First-principles data

Y2AlInN4 (space group R3m); GGA-PBEsol; volume 12.4 Å³ per atom
Pt5Al3 (space group Pbam), -2.4% biaxial strain in the (001) plane; MEAM (force field); volume 14.0 Å³ per atom
stishovite (SiO2) (space group P42/mnm), -3% uniaxial deformation along [100]; BKS (force field); volume 7.5 Å³ per atom [experiment: unstrained SiO2 (P42/mnm): volume = 7.75 Å³/atom (diffraction)]
EuRu8Zn3 (space group I41/amd); PBE+U; volume 15.8 Å³ per atom
ScNiP (space group Pnma); DFT-LDA; volume 13.2 Å³ per atom
cubic KTaO3, under biaxial strain of -1% in the (001) plane; PET-OMat-S (machine-learned potential); volume 12.8 Å³ per atom [experiment: unstrained KTaO3 (Pm-3m): volume = 12.69 Å³/atom (298 K, diffraction)]
ZrTa2C3 (space group C2/c); GGA-PBE; volume 11.7 Å³ per atom
Fe7Co (space group Im-3m); MACE-MPA-0 (machine-learned potential); volume 11.8 Å³ per atom
3R-MoSSe (space group R3m); GFN1-xTB (tight binding) (remark: doubtful: it relaxed to a cell whose proportions differ from the given one's by over 8%); volume 18.8 Å³ per atom
Cd6GaBi (space group R-3m); PET-OMat-S (machine-learned potential); volume 25.1 Å³ per atom
D023 ZrAl3 (space group I4/mmm); EAM (force field); volume 18.5 Å³ per atom [experiment: volume = 17.28 Å³/atom (diffraction)]
PtPd2 (space group I4/mmm); SevenNet-0 (machine-learned potential); volume 15.5 Å³ per atom
CsSnClIBr (space group P4/mmm), -2.4% uniaxial deformation along [100]; r²SCAN; volume 40.4 Å³ per atom
MnCo3 (space group Pm-3m); PET-OMat-S (machine-learned potential); volume 10.3 Å³ per atom
zinc blende CdO; SevenNet-0 (machine-learned potential); volume 17.1 Å³ per atom [experiment: CdO (Fm-3m): volume = 12.94 Å³/atom (diffraction)]
HfMn2 (space group P63/mmc), +1% biaxial strain in the (11-20) plane; DFT-LDA; volume 13.2 Å³ per atom [experiment: unstrained HfMn2 (P63/mmc): volume = 14.79 Å³/atom (diffraction)]
BaAgBi (space group P63/mmc), at 1.5 GPa; optB86b-vdW; volume 31.3 Å³ per atom [experiment: BaAgBi (P63/mmc) at ambient pressure: volume = 32.17 Å³/atom (293 K, diffraction)]
zinc blende GaAs, under biaxial strain of +2% in the (110) plane; GFN1-xTB (tight binding); volume 24.8 Å³ per atom [experiment: unstrained GaAs (F-43m): volume = 22.59 Å³/atom (diffraction)]
SnPbSi6 (space group R3m); GGA-PBE; volume 24.3 Å³ per atom
PbMgSSe (space group P63mc); rev-vdW-DF2; volume 27.3 Å³ per atom
NiAg2In (space group P3m1), at 8 GPa; PET-OMat-S (machine-learned potential); volume 16.2 Å³ per atom
cubic Laves phase ZrNi2, at 1.5 GPa; PET-OMat-S (machine-learned potential); volume 13.8 Å³ per atom [experiment: ZrNi2 (Fd-3m) at ambient pressure: volume = 13.84 Å³/atom (diffraction)]
LaYO3 (space group P3m1); SevenNet-l3i5 (machine-learned potential); volume 15.3 Å³ per atom
ordered Mg0.25Hg0.75S0.75Se0.25 (space group Pm), under biaxial strain of +2% in the (001) plane; SevenNet-0 (machine-learned potential); volume 27.4 Å³ per atom
K4HgCS (space group R3m), under biaxial strain of +1% in the (0001) plane; GGA-PBE; volume 31.0 Å³ per atom
CoNi3Si8 (space group Pmmm); DFT-LDA; volume 12.5 Å³ per atom
rock salt BN; rev-vdW-DF2; volume 5.4 Å³ per atom [experiment: BN (F-43m): volume = 5.91 Å³/atom (diffraction)]
TiMo5 (space group P4/mmm), -1% uniaxial deformation along [100]; EAM (force field); volume 15.8 Å³ per atom
Bi2RuFeO6 (space group R3), under biaxial strain of -2% in the (0001) plane; GGA-PBEsol; volume 12.1 Å³ per atom
AuInSeTe (space group P3m1); PBEsol+D3(BJ); volume 28.8 Å³ per atom
ordered Sn0.25Si0.75O2 (space group Cmmm); MACE-MPA-0 (machine-learned potential); volume 9.1 Å³ per atom
BP (space group Fmm2); rev-vdW-DF2; volume 16.4 Å³ per atom [experiment: BP (F-43m): volume = 11.68 Å³/atom (diffraction)]